Calculated properties

| Formula | Symmetry | Case | Theory | Result | lab value |
|---|---|---|---|---|---|
| CaRh3B2 | P6/mmm | - | r2SCAN | density ρ 7.88 g/cm3; energy above the convex hull of competing phases -10 meV atom⁻¹; cohesive energy per atom 5.82 eV/atom; D(EF) 0.18 per eV per atom | - |
| Cl₂F₄K₃Ti | I-4m2 | - | r2SCAN+U | magnetic moment 0.0 μ_B/atom | - |
| AsMnNaO₇P | P1 | element: Na | r2SCAN+U | mean binding energy of sodium in the compound 4.33 eV/atom; average potential vs. Na metal for complete Na removal 4.33 V; (V_filled − V_empty)/V_empty for Na insertion 14.8 %; decomposition energy after full sodium extraction (negative if stable) 27 meV atom⁻¹; average deinsertion voltage Vav (100% of Na removed) 4.33 V | - |
| As2SeS2 | P21/c | - | HSE06 | calculated E_gap 2.5 eV | As2SeS2 (amorphous): optical gap = 1.79 eV (298 K, photon energy where absorption coefficient is about 8 cm-1, optical transmission) |
| BeI₄Sr | P4/nbm | - | HSE06 | calculated E_gap 4.3 eV | - |
| NaPd₄Si₄ | I422 | - | r2SCAN | atomic volume 17 Å^3/atom | - |
| Ca2FeOsO6 | P21/m | - | r2SCAN | atomic volume 11 Å^3/atom | - |
| Na2PtO3 | Fddd | - | r2SCAN | density ρ 7.20 g/cm3; energy above the convex hull of competing phases -107 meV atom⁻¹; cohesive energy per atom 4.06 eV/atom | - |
| (NH4)2(Br2)Br2 | Cmce | - | r2SCAN+rVV10 | formation energy from the elements -0.5 eV/atom | - |
| AgCoP2Se6 | P-31c | - | r2SCAN+rVV10 | atomic volume 23 Å^3/atom | - |
| BBeLiO₃ | Cc | - | HSE06 | calculated minimum direct band gap 9.99 eV | - |
| GdHg₆In | P6₃/mmc | - | r2SCAN | formation energy from the elements -0.2 eV/atom | - |
| CaCo₄O₅ | Cmc2₁ | - | r2SCAN+U | calculated minimum direct band gap 1.63 eV | - |
| Pb(OH)2 | Pna21 | - | r2SCAN | electronic part of the relative permittivity at the r²SCAN level 3.95 | - |
| MnCl | R-3m | - | r2SCAN | largest atomic magnetic moment 4.19 μ_B; Js 0.00 T; lowest energy among non-FM spin configurations, referenced to FM -324 meV per magnetic atom | - |
| Er₇Os₂Po₂ | Imm2 | - | r2SCAN | atomic volume 27 Å^3/atom | - |
| AlBeRh₂ | P4/mmm | - | the RPA on formation and cohesion (on PBEsol's orbitals) | E_f (RPA) -0.89 eV/atom; E_coh (RPA) 5.20 eV/atom | - |
| Pd2OCl2 | I41/amd | - | HSE06 | atomic volume 20 Å^3/atom | - |
| GeMg₂P₄Sn | I-4 | - | r2SCANh | calculated E_gap 2.4 eV | - |
| AsCo₂FO₄ | I4₁/amd | - | r2SCAN+U+rVV10 | maximum altermagnetic spin splitting 0.41 eV; average altermagnetic spin splitting 0.052 eV; altermagnetic (AM) stabilisation energy ΔE = min(E_non-AM) − min(EAM) 0.5 meV per magnetic atom | - |
| Br₄MgTl₂ | Cmmm | - | r2SCAN+rVV10 | formation energy from the elements -1.2 eV/atom | - |
| BrCsCu₂I₂ | Cmcm | - | HSE06 | calculated minimum direct band gap 3.47 eV | - |
| As₄Rb₂Rh₃V | Cmme | temperature: 1200 | PET-OMat | mean linear thermal expansion coefficient from 300 to 1200 K by molecular dynamics with a universal interatomic potential 21.8 ppm/°C; difference between the highest and lowest axial thermal expansion coefficients over 300–1200 K from molecular dynamics with a universal machine-learning potential 39.0 ppm/°C | - |
| BaF₆Pb | R-3m | - | r2SCAN0 | atomic volume 16 Å^3/atom | volume = 15.08 Å³/atom (diffraction) |
| AgCdZnF5 | Pmmm | no spin | r2SCAN+U | density ρ 4.44 g/cm3 | - |
| half-Heusler BiGdPt | - | - | r2SCAN | calculated E_gap 0.0 eV | - |
| AlCa₂O₆Ta | R-3 | - | HSE06 | atomic volume 11 Å^3/atom | - |
| Al₃Th₇ | P6₃mc | nonmagnetic calculation | r2SCAN | formation energy from the elements -0.1 eV/atom | - |
| Cl₃H₃NP | P-1 | - | r2SCAN+D4 | density ρ 1.77 g/cm3; energy above the convex hull of competing phases 137 meV atom⁻¹ | - |
| BCLi | P6₃/mmc | - | diffusion Monte Carlo on cohesion (with LDA's fixed nodes) | atomisation energy per atom calculated with diffusion QMC 5.51 eV/atom | - |
| BBeGaS₄ | P222 | - | HSEsol | calculated minimum direct band gap 3.09 eV; density ρ 3.20 g/cm3 | - |
| CaH₆Li₂Sr | R32 | - | r2SCAN+rVV10 | formation energy from the elements -0.6 eV/atom | - |